- Al2GaInN4 [P-42m], +2.4% biaxial strain parallel to (110): MN15 calculated smallest direct gap 4.419 eV
- SnMnSr2O6 [I4/m], +1.2% biaxial strain parallel to (001): GGA-PBEsol lowest optical phonon at the zone centre (negative if imaginary) -70.73 cm⁻¹
- HfPdGe [F-43m], on the lattice of TiPdGe: PET-OMat-S (machine-learned potential) lowest optical phonon at the zone centre (negative if imaginary) 189.2 cm⁻¹
- Y3Rh2In [P4/mmm]: optB88-vdW calculated band gap 0.00 eV
- Rb2HOCl [P2_1/m]: GGA-PBEsol electron effective mass 0.42 electron masses
- Ga2ZnCa [Cmcm]: LDA (VWN) density of states within about 0.2 eV of the Fermi level 0.370 states/eV per atom
- InTi6Si [P-6m2]: MACE-MPA-0 (machine-learned potential) formation energy -0.27 eV per atom
- Ba3NiO4 [R-3c], +2.4% uniaxial strain along [11-20]: r²SCAN mean transverse strain -0.764 %
- BTaO4 [F-43m]: GGA-PBEsol volume 18.3 Å³ per atom; vs measured: BTaO4 (I41/amd): volume 8.82 Å³/atom (diffraction)
- PdBa4P [P2/m]: GGA-PBEsol density of states within about 0.4 eV of the Fermi level 0.788 states/eV per atom, highest zone-centre vibration of the computed cell 207.3 cm⁻¹
- TiGeSi [Cmmm]: HSE density of states within about 0.2 eV of the Fermi level 0.487 states/eV per atom
- Ga2LaSb [P4/mmm]: r²SCAN volume 24.2 Å³ per atom
- ZnMgO2 [P6_3mc], P = 9 GPa: vdW-DF-C09 volume 11.3 Å³ per atom
- Y2H2SeS3 [Pm], uniaxial [010] strain of -1.5%: PET-OMat-S+D3(BJ) (machine-learned potential) volume 21.2 Å³ per atom
- InZrHf [P4/nmm]: r²SCAN (remark: without LO-TO splitting) highest zone-center phonon 179 cm⁻¹
- Li3Sc3Ag3AlGa2 [Imm2]: GGA-PBEsol formation energy -0.40 eV per atom
- Pt9TiHf2 [P-3m1], -0.75% biaxial strain parallel to (0001): GGA-PBEsol lowest optical phonon at the zone centre (negative if imaginary) 73.91 cm⁻¹
- InGaSbAs [P4/nmm]: GGA-PBEsol lowest optical phonon at the zone centre (negative if imaginary) 29.48 cm⁻¹
- Ga2PSb [P3m1], -1% uniaxial strain along [1-100]: r²SCAN density of states within about 0.2 eV of the Fermi level 0.023 states/eV per atom, energy relative to the unstrained cell 0.818 meV/atom, uniaxial stress, positive in tension -1.092 GPa
- Cs2KCu3As2 [R-3m]: HSE (remark: doubtful: the cell and its end members may not have kept one structure) energy of mixing from K3Cu3As2 and Cs3Cu3As2 in the R-3m structure 46.32 meV/atom
- K2LiIrCl6 [I4/m]: HSE volume 23.8 Å³ per atom
- Bi2Ti4Sb5As [Amm2]: PET-MAD-S 1.6 (machine-learned potential) formation energy -0.36 eV per atom
- AgAu [P-6m2]: mBEEF calculated band gap 0.00 eV
- BaSrNBr [R-3m]: r²SCAN static dielectric constant 19.3
- PdCa3Ba [Pm-3m]: PET-OMat-S (machine-learned potential) (remark: without LO-TO splitting) highest zone-center phonon 190 cm⁻¹
- Si3C [P3m1], at 5 GPa: GAM resistivity times mean free path, ρλ (in the basal plane) 21.99 10⁻¹⁶ Ω m², resistivity times mean free path, ρλ (along c) 40.41 10⁻¹⁶ Ω m²
- Ta4TiZr3Si4 [Amm2]: r2SCAN+SOC density of states within about 0.4 eV of the Fermi level 0.501 states/eV per atom
- Mo2TiSi2C5 [R3m], +2% biaxial strain in (0001), no Poisson relaxation: r²SCAN calculated band gap 0.00 eV
- AuAs [P21/m], on the lattice of AuSb: GGA-PBEsol (remark: without LO-TO splitting) highest zone-center phonon 161 cm⁻¹
- PdBa2O4 [Cmmm]: GGA-PBEsol shear modulus (Hill average) 34.76 GPa, Young's modulus (Hill average) 91.95 GPa, Poisson's ratio (Hill average) 0.323, longitudinal speed of sound in a polycrystal 4.921 km/s, transverse speed of sound in a polycrystal 2.518 km/s, elastic Debye temperature 313.3 K
- SnTe3 [P4/mmm]: PET-OMat-S (machine-learned potential) (remark: without LO-TO splitting) highest zone-center phonon 113 cm⁻¹
- CdAt2 [I-42d]: GGA-PBEsol hole mass (harmonic mean over directions) 0.381 m_e, shear modulus (Hill average) 5.04 GPa, Young's modulus (Hill average) 12.83 GPa, elastic constant C11 12.95 GPa, elastic constant C12 5.82 GPa, elastic constant C13 8.41 GPa